First-principles data

ZrTa2C3 (#164), V(Ta)⁰ defect, 24-atom cell, chemical potentials of the pure elements; DFT-PBEsol; defect formation energy 6.11 eV
(1 1 0)-oriented Mg2ZnPd surface (#225), 11.4 Å thick film; rev-vdW-DF2; electron work function 4.15 eV
Sc3InGa2N6 (#8), Zn(Ga) defect (site 2 of 2), 1 out of 4; DFT-r2SCAN; substitutional energy 1.79 eV
villiaumite (sodium fluoride); r²SCANh; calculated band gap Eg 7.98 eV; vs observed: band gap 11.5 eV (approximate value)
zinc-blende ZnSe (F-43m), (110) surface, 15.9 Å film; DFT-PBEsol; E_vac − E_CBM 4.06 eV; vs observed: electron affinity 4.12 eV ((110) face, photoemission ionisation energy minus band gap)
Cd6SeS5 (#157); PBEsol+D3; conduction-band effective mass 0.12 m₀
ordered Hf0.8Ti0.2C (#166), B(C) defect (site 3 of 3), B doping level: 20%; SCAN; near-Fermi-level density of states (DOS, window half-width ≈ 0.4 eV) 0.174 states/eV per atom
In2GaAlSb4 (#6), V(Sb)⁰ defect (next to 1 Ga and 3 In), 32-atom supercell; DFT-PBE; calculated energy gap between occupied and unoccupied states 0.000 eV
β-trisilicon tetranitride (#176), Bi(Si) defect, 1 out of 12; DFT (LDA) (remark: doubtful); M_tot per cell 0.500 μ_B; maximum atom-resolved spin moment 0.075 μ_B
(11-20)-oriented RuPt surface (#187), 9.6 Å thick film; r²SCAN+rVV10; calculated band gap Eg 0.00 eV
tin(II) oxide (#57), sheet, 1-layer-thick film; HSE06@PBE; calculated minimum direct band gap 3.117 eV; vs observed: bulk SnO (P4/nmm): smallest direct gap 2.27 eV
(1 0 0)-oriented LaTeF surface (#129), 6.4 Å thick film; PBE+D3(BJ); E_vac − E_CBM 3.28 eV
W (Pm-3n), (111) surface, 6.9 Å film; DFT-PBEsol; surface energy per unit area 3.87 J m-2; vs observed: W (Im-3m): mean surface energy 2.9 J/m² (crystal-vapour)
(1 0 0)-oriented TiNbO4 surface (#65), 10.0 Å thick film; WC (remark: doubtful: it includes the strain energy of another functional's geometry); surface energy per unit area 1.04 J m-2
ordered Mg0.2Zn0.8S0.2Se0.8 (R3m, no. 160), boron replacing zinc (site 2 of 4), 1 out of 12; B3LYP+D3(BJ) (remark: doubtful); M_tot per cell 0.500 μ_B; maximum atom-resolved spin moment 0.055 μ_B
In4AlAsSb4 (#8), Cd(In) defect (site 1 of 4), 1 out of 12; DFT-PBEsol; substitutional energy 0.47 eV
AlTaN2O (Cc), neutral Al vacancy, 40-atom cell; DFT-PBE; calculated largest spacing between adjacent energy levels near the Fermi level 2.533 eV; calculated energy gap between occupied and unoccupied states 0.000 eV
Si6CN7 (#1), near configuration; PW91 (remark: doubtful); M_tot per cell 2 μ_B
InGa4AlN6 (Cm), (010) surface, 4.9 Å film; DFT-PBE; E_vac − E_CBM 4.51 eV
dyscrasite (Ag3Sb) (#25), Zn(Ag) defect (site 3 of 3), Zn doping level: 16.7%; DFT-r2SCAN; near-Fermi-level density of states (DOS, window half-width ≈ 0.4 eV) 0.314 states/eV per atom
orthorhombic Sb2Se3 (Pnma), I substituting for Se (3-fold site), 1 in 24; DFT (LDA) (remark: doubtful: it includes the strain energy of another functional's geometry); substitutional energy -0.03 eV
ordered Al0.75Ga0.25As (#215); GFN1-xTB (tight binding); atomic volume 22.2 Å3/atom
Na2AgCuO4 (#2), N(O) defect (site 2 of 2), 1 out of 12; PBE0; calculated largest spacing between adjacent energy levels near the Fermi level 2.960 eV; calculated energy gap between occupied and unoccupied states 2.960 eV; M_tot per cell 1 μ_B; maximum atom-resolved spin moment 0.729 μ_B
PtInGa (#216), Ag(In) defect, 1 out of 8; optB88-vdW (remark: doubtful: it includes the strain energy of another functional's geometry); substitutional energy 0.67 eV
Cd4ZnHgTe6 (#6); rSCAN (remark: doubtful: it includes the strain energy of another functional's geometry); E_mix (ref. Cd2HgTe3 and Cd2ZnTe3, both Pm) 2.507 meV per atom
(0 0 1)-oriented ReSTe surface (#216), 10.2 Å thick film; SCAN; electron work function 4.70 eV
MnFeNi (#156), Cr(Fe) defect, Cr doping level: 25%; DFT-PBEsol; lattice parameter along the a axis 2.435 Å; length of lattice vector c 6.003 Å; average distance from the impurity site to the 12 nearest atoms 2.436 Å; volume change per atom 0.980 %
(1 0 0)-oriented ScAuGe surface (#129), 4.8 Å thick film; PET-OMAD-S (machine-learned potential); surface energy per unit area 0.85 J m-2
TiGaCl6 (R3); MACE-MPA-0 (machine-learned potential) (remark: doubtful: it includes the strain energy of another functional's geometry); enthalpy of formation -1.46 eV/atom
(0 1 0)-oriented TaW surface (#65), 6.9 Å thick film; DFT-PBE; electron work function 4.81 eV
(0 1 0)-oriented CuInSeS surface (#9), 11.9 Å thick film; DFT-r2SCAN; mean distance to the closest neighbouring atom 2.351 Å; slab thickness between the outermost nuclei 10.35 Å; shortest interatomic distance 2.202 Å
PdNi2 (P-3m1), (10-10) surface, 4.6 Å film; MACE-MPA-0 (machine-learned potential); surface energy per unit area 1.77 J m-2